[MGGAC] BaSrTe2 [P4/mmm], -2% uniaxial strain along [001]: computed direct band gap = 2.380 eV
[rSCAN] orthorhombic Mg₄MoTeO₁₀ [Amm2]: hole effective mass m_h* harmonically averaged over directions = 2.011 m_0
[r²SCAN] rhombohedral LuInC₃N₆ [R3c]: orientationally averaged electronic relative permittivity ε_r,∞ = 3.695, long-wavelength index of refraction (isotropic average) = 1.922, birefringence Δn (n_e − n_o) = 0.538
[PBEsol] Nb2Ni [I4/mcm]: room-temperature resistivity = 61.2 μΩ·cm
[r²SCAN] RuPt [P4/mmm], +2.25% shear strain between [100] and [001] (remark: without LO-TO splitting): ω_max(Γ) = 209 1/cm
[PET-MAD-S 1.6 (machine-learned potential)] Zn3S2Te [P3m1]: wavenumber of the lowest-lying optical phonon at the Brillouin zone centre (negative if imaginary) = 52.15 1/cm
[HSE06] MoAl3 [P4/mmm] (remark: doubtful): N(E) within ~0.2 eV of E_F = 0.337 states/eV per atom, average Fermi velocity = 6.576 10⁵ m/s
[PET-MAD-S 1.6 (machine-learned potential)] LiInGeF6 [P312]: G_Hill = 11.51 GPa, Hill-averaged Young's modulus = 30.70 GPa, C11 = 49.56 GPa, C12 = 22.14 GPa, C13 = 19.85 GPa, C33 = 53.48 GPa
[HSE06] rhombohedral Al₅P₂Sb₃ [R3m], on the lattice of Ga5P2Sb3: computed bandgap energy = 1.06 eV
[SevenNet-0 (machine-learned potential)] monoclinic Sr₂CaNi₃Si₆ [C2/m]: wavenumber of the lowest-lying optical phonon at the Brillouin zone centre (negative if imaginary) = 42.30 1/cm
[HSE06] orthorhombic LiAlH₂ [Cmcm]: computed bandgap energy = 0.58 eV
[rVV10] trigonal TiAs₂O₆Cl₂ [P-3] (remark: doubtful): hole effective mass m_h* harmonically averaged over directions = 3.285 m_0
[PBEsol] orthorhombic Ta₅Ru [Cmmm]: E_form = -0.17 eV atom⁻¹
[PBEsol] orthorhombic AgAu₂PSe₄ [I222], at 1.5 GPa: computed bandgap energy = 0.00 eV
[DD-RSH-CAM] tetragonal BaCuSeF [P4/nmm]: computed direct band gap = 3.338 eV [measured: band gap 3.0 eV (optical measurement)]
[PET-MAD-S 1.6 (machine-learned potential)] tetragonal Fr₂AsOCl₄F [I4mm], -2.4% uniaxial strain along [001]: wavenumber of the lowest-lying optical phonon at the Brillouin zone centre (negative if imaginary) = -40.21 1/cm
[HSE06] tetragonal MgZrIn₆ [P4/mmm]: N(E) within ~0.2 eV of E_F = 0.444 states/eV per atom
[PBEsol] rhombohedral Ca₂Zn₃O₅ [R3m] (remark: doubtful): total (electronic + ionic) dielectric constant = 10.0
[r²SCAN] monoclinic Mo₂TiS₅Se [Cm]: N(E) within ~0.2 eV of E_F = 0.271 states/eV per atom
[N12] tetragonal Cu₂InGaTe₄ [I-42m], +1.5% biaxial strain in the (001) plane: volume per atom = 28.8 A^3/atom
[r2SCAN+SOC] Rh3Cd [P63/mmc]: E_form = 0.05 eV atom⁻¹
[PBEsol] Ti₂ZnN MAX phase: E_form = -1.14 eV atom⁻¹
[PBEsol] monoclinic BaTiAs₂O₈ [C2/m]: volume per atom = 14.7 A^3/atom
[r²SCAN] WPt5 [P-62m], at 1.5 GPa: wavenumber of the lowest-lying optical phonon at the Brillouin zone centre (negative if imaginary) = 74.82 1/cm